formula, symmetry, system, method, remark, result, measured
wurtzite BP, "P63mc, hexagonal", -, PBE0, -, calculated band gap 2.54 eV, BP (F-43m): band gap = 2.1 eV
Ta3Co8Al, "C2/m, monoclinic", at 3 GPa, DFT (PBEsol), -, volume 11.7 Å³/atom, -
HfTi3Si8, "Imm2, orthorhombic", +3% shear strain between [001] and [010], DFT (PBE), -, density of states within about 0.4 eV of the Fermi level 0.293 states/eV per atom; energy relative to the unstrained cell 4.939 meV/atom; shear stress 3.495 GPa, -
GeSSe, -, "sheet, -2% biaxial strain in its plane", PBE+D3(BJ), without LO-TO splitting, highest zone-center phonon 361 cm-1, -
MnAu4, "I4/m, tetragonal", -, DFT (PBE), -, density 16.20 g/cm³; mean distance to the nearest neighbour 2.861 Å; lattice constant a 6.560 Å; lattice constant c 4.016 Å; mean distance from the Mn site to its 12 nearest neighbours 2.891 Å, "density = 16.7 g/cm³ (ordered tetragonal), a = 6.459, c = 4.042 Å (tetragonal Ni4Mo-type, X-ray diffraction)"
AgGaSn2O6, "R3, rhombohedral", -, revPBE+D3(BJ), doubtful, density of states within about 0.2 eV of the Fermi level 0.051 states/eV per atom, -
CrNiAs, "P-62m, hexagonal", -1.5% uniaxial strain along [11-20], DFT-LDA, -, lattice constant a 5.865 Å; lattice constant c 3.623 Å; density 8.654 g/cm³; mean distance to the nearest neighbour 2.301 Å; shortest distance from Cr to its first shell of neighbours 2.412 Å; longest distance from Cr to its first shell of neighbours 3.070 Å, "unstrained CrNiAs (P-62m): a = 6.113, c = 3.659 Å (298 K, powder X-ray diffraction)"
Ga5AlSbAs5, "Pm, monoclinic", -, PET-OMat-S (machine-learned potential), -, lowest optical phonon at the zone centre (negative if imaginary) 49.73 cm⁻¹, -